Calculated properties

We ran rVV10 on VSn2S5Se (Cm) and found that its D(E) averaged from about 0.2 eV below to about 0.2 eV above EF is 0.364 states/eV per atom, its degree of spin polarisation around EF is 75.71 % and its maximum site-projected spin moment is 0.955 μB.
When a neutral vacancy on the C sublattice (V_C) (site 1 of 2) in monoclinic NaC2O2 (P2_1/c) (40 atoms per supercell) is calculated with r²SCAN, the maximum atomic displacement in the host lattice is 1.040 Å.
We ran SCAN+rVV10 on a tetragonal ScSbTe(100) slab (I4/mmm) (d_slab = 10.3 Å) (remark: doubtful) and found that its work function φ is 4.68 eV.
We ran r²SCAN on Ti at the Cr position (Ti_Cr) in tetragonal Hf2CrSi2 (P4/mbm) (1 out of 6) and found that its D(E) averaged from about 0.4 eV below to about 0.4 eV above EF is 0.455 states/eV per atom.
We ran HLE17 on Ni at the Co position (Ni_Co) in cubic V6RhCo (Pm-3) (1 out of 4) and found that its D(E) averaged from about 0.4 eV below to about 0.4 eV above EF is 1.282 states/eV per atom.
We ran LDA on tetragonal NbRhCo2 (P4/mmm) (remark: doubtful: the cells may differ in a second way, such as a distortion that only some of them made, so their differences needn't come from the stated change) and found that its D(E) averaged from about 0.4 eV below to about 0.4 eV above EF is 1.000 states/eV per atom.
We ran r²SCAN on an orthorhombic BaMgS2(001) slab (Pnma) (d_slab = 6.9 Å) and found that its theoretical E_gap is 2.56 eV.
When a monoclinic Eu5Pd2(100) slab (C2/c) (d_slab = 8.2 Å) is calculated with GGA-PBEsol, the D(E) averaged from about 0.2 eV below to about 0.2 eV above EF is 2.047 states/eV per atom, the degree of spin polarisation around EF is 79.02 % and the maximum site-projected spin moment is 6.937 μB.
When a neutral vacancy on the In sublattice (V_In) in rhombohedral ordered In0.5Al0.5O (R-3m) (28 atoms per supercell) is calculated with AK13 (remark: doubtful), the M_tot per cell is 0.951 μB.
We ran GGA-PBEsol on the (001) face of tetragonal scandium monogermanide (ScGe) (I4_1/amd) (d_slab = 10.0 Å) and found that its work function φ is 2.88 eV.
We ran r²SCAN on Ge substituting for Bi in Sc4C2Bi (R-3m) (1 in 4) and found that its energy of substitution is -0.03 eV.
When monoclinic YSc3Al2N6 (Cm) is calculated with r2SCAN+D3(BJ) (remark: doubtful: it includes the strain energy of another functional's geometry), the excess enthalpy over a mechanical mixture of C2/m Sc2AlN3 and C2/m Y2AlN3 is 31.42 meV/atom.
When a neutral Al-on-Co antisite in TiCo2Al2 (I4/mmm) (25-atom cell) is calculated with PBEsol+DMFT, the largest persistent d-electron local moment in the paramagnet is 0.623 μB and the largest equal-time local magnetic moment of any d shell is 1.664 μB.
We ran r²SCAN on monoclinic SrCu3 (C2/m) and found that its a is 9.248 Å, its b is 5.337 Å and its unit-cell parameter c is 8.996 Å.
When monoclinic AgTeI (C2/m) is calculated with HSE (remark: doubtful: it includes the strain energy of another functional's geometry), the E_f is -0.27 eV/atom.
We ran GGA-PBEsol on trigonal Sr3ZnTaNbO9 (P3m1) and found that its theoretical E_gap is 3.00 eV.
When rhombohedral Y4CuZn2Ga (R-3m) is calculated with r²SCAN, the a is 5.009 Å, the unit-cell parameter c is 24.57 Å, the ρ is 5.784 g/cm^3, the mean nearest-neighbour (NN) spacing is 3.030 Å and the shortest interatomic distance is 3.022 Å.
We ran HISS on an orthorhombic TlHgCl3(001) slab (Pnma) (d_slab = 13.9 Å) (remark: doubtful: it includes the strain energy of another functional's geometry) and found that its surface energy per unit area is 0.06 J m-2.
When a tetragonal Zr2TiGa2(101) slab (P4/mbm) (d_slab = 11.6 Å) is calculated with r²SCAN, the surface energy per unit area is 2.10 J m-2.
When an orthorhombic Ga3Al2P4Sb(010) slab (Imm2) (d_slab = 4.0 Å) is calculated with PET-OMat-S (machine-learned potential), the surface energy per unit area is 0.55 J m-2.
When HfTiPt2Se6Te2 (P1) is calculated with rVV10 (remark: doubtful: it relaxed to a cell whose proportions differ from the given one's by over 8%), the D(E) averaged from about 0.4 eV below to about 0.4 eV above EF is 0.313 states/eV per atom and the excess enthalpy over a mechanical mixture of Cm TiPtSe3Te and Cm HfPtSe3Te is 2.766 meV/atom.
When Cd at the Bi position (Cd_Bi) in monoclinic LaIn2BiTe4 (P2/m) (1 out of 4) is calculated with GGA-PBEsol, the energy of substitution is 0.04 eV.
We ran r²SCAN on orthorhombic NbAu2 (Cmmm) and found that its cell volume per atom is 17.2 Å3/atom. As measured, NbAu2 (P6/mmm) has a volume of 16.69 Å³/atom (diffraction).
When a neutral native H interstitial (H_i) in rhombohedral barium nitride hydride (Ba2NH) (R3m) (28-atom cell, μi = μi(pure element)) is calculated with LDA (remark: doubtful: it includes the strain energy of another functional's geometry), the E_f is -0.22 eV.
We ran PBEsol+DMFT on tetragonal MnFe4 (I4/mmm) and found that its largest persistent d-electron local moment in the paramagnet is 1.759 μB and its largest equal-time local magnetic moment of any d shell is 2.588 μB.
When Sn at the Al position (Sn_Al) in trigonal Y3CuAl3Si2 (P31m) (1 out of 9) is calculated with r²SCAN, the energy of substitution is 0.41 eV.
We ran r²SCAN on Hg at the Cd position (Hg_Cd) in orthorhombic Cd2Zn2SSe3 (Amm2) (1 out of 8) and found that its a is 4.086 Å, its b is 8.230 Å, its unit-cell parameter c is 11.81 Å, its average of the 4 shortest interatomic distances from the doping site is 2.634 Å and its ΔV_atom/V_atom is 0.143 %.
We ran GGA-PBEsol on Al at the Cd position (Al_Cd) in tetragonal K2NaCdF6 (I4/m) (1 out of 4) (remark: doubtful: the average over energy may be far from the value at the Fermi level itself, and can even change the other way) and found that its D(E) averaged from about 0.4 eV below to about 0.4 eV above EF is 0.517 states/eV per atom.
When a neutral Te antisite on the Sc site (Te_Sc) (next to 3 As and 3 Te) in hexagonal Sc3As2Te (P6_3/mmc) (48 atoms per supercell) is calculated with HSE, the D(E) averaged from about 0.4 eV below to about 0.4 eV above EF is 0.274 states/eV per atom.
When Pd at the Sb position (Pd_Sb) (site 2 of 2) in hexagonal GST-147 (1 out of 16) is calculated with HSE (remark: doubtful: the moment doesn't fit the electron count, so bands are partly filled on this k-mesh), the theoretical widest band gap in the vicinity of the Fermi level is 0.246 eV, the theoretical gap between the highest occupied and lowest unoccupied levels is 0.000 eV, the M_tot per cell is 2.004 μB and the maximum site-projected spin moment is 0.634 μB. When GeSb4Te7 (amorphous) is measured, the optical gap is 0.5 eV (film, optical transmission).
We ran MACE-MPA-0 (machine-learned potential) on orthorhombic MoWGa4Sb2O16 (Immm) and found that its compression modulus is 185 GPa.
We ran r2SCAN+D3(BJ) on a free-standing 2D crystal of monoclinic gallium(III) selenide (Ga2Se3) (C2/m) (2-layer-thick film) and found that its cleaving energy is 0.27 J m-2.